Simulation summary

Compound, Symmetry, Case, Functional, Remark, Result, experiment
monoclinic AlNbO4 (aluminum niobate), P21/c, at 6 GPa, PW91, doubtful, mean electron mass 1.13 m_e, -
monoclinic HfSi5N8, Pm, -, SevenNet-0 (machine-learned potential), -, shear modulus (Hill average) 62.96 GPa; Young's modulus (Hill average) 170.8 GPa; Poisson's ratio (Hill average) 0.357; longitudinal speed of sound in a polycrystal 8.021 km/s; transverse speed of sound in a polycrystal 3.786 km/s; elastic Debye temperature 559.7 K, -
orthorhombic Ba2CdHgO4, Pmn21, -, TPSS, doubtful: it includes the strain energy of another functional's geometry, energy of formation -1.66 eV/atom, -
HfSnS4, P21/c, -, DFT-PBE, -, volume 22.9 Å³/atom, -
trigonal AgAlTe2 (silver aluminum telluride), P3m1, -, DFT-r2SCAN, doubtful: it includes the strain energy of another functional's geometry, energy of formation -0.30 eV/atom, -
orthorhombic SnSi3, Cmcm, -, DFT-r2SCAN, -, volume 23.4 Å³/atom, -
BaSrZr2O6, P4/mmm, -0.8% uniaxial strain along [100], MACE-MPA-0 (machine-learned potential), -, "energy relative to the unstrained cell 0.821 meV/atom; uniaxial stress, positive in tension -2.202 GPa", -
trigonal W2N (ditungsten nitride), P-31m, -2% biaxial strain in the (0001) plane, DFT-r2SCAN, -, density of states within about 0.2 eV of the Fermi level 0.663 states/eV per atom, -
luzonite-type In3GaAs4, P-43m, +3% biaxial strain in the (001) plane, PBE+D3, -, computed band gap 0.00 eV, "unstrained In3GaAs4 (alloy, F-43m): band gap = 0.57 eV (13 K, photoluminescence)"
hexagonal Pt4GeV, P-6m2, +2.4% biaxial strain in the (0001) plane, LAK, -, net moment 0.30 μB/atom, -
hexagonal HfSiC2, P63mc, "-2.25% biaxial strain in the (0001) plane, other dimensions held", DFT-PBEsol, -, mean distance to the nearest neighbour 1.921 Å; shortest distance from C to its first shell of neighbours 1.839 Å; longest distance from C to its first shell of neighbours 2.205 Å, -
In2ClBr, -, "sheet, +1% biaxial strain in its plane", HSE06@PBE, -, computed band gap 3.10 eV, -
spinel magnesium thiochromite, -, at 5 GPa, DFT-PBE, -, largest spin moment on one atom 2.885 μB, -
LiBiS2, P3m1, at 6 GPa, DFT (LDA), -, volume 23.4 Å³/atom, -
rhombohedral Hf2CB, R-3m, -, DFT-r2SCAN, doubtful: it includes the strain energy of another functional's geometry, energy of formation -0.81 eV/atom, -
bcc Fe, Im-3m, "+2% biaxial strain in the (001) plane, other dimensions held", DFT-PBE, -, mean distance to the nearest neighbour 2.485 Å; shortest distance from Fe to its first shell of neighbours 2.485 Å; longest distance from Fe to its first shell of neighbours 2.485 Å, -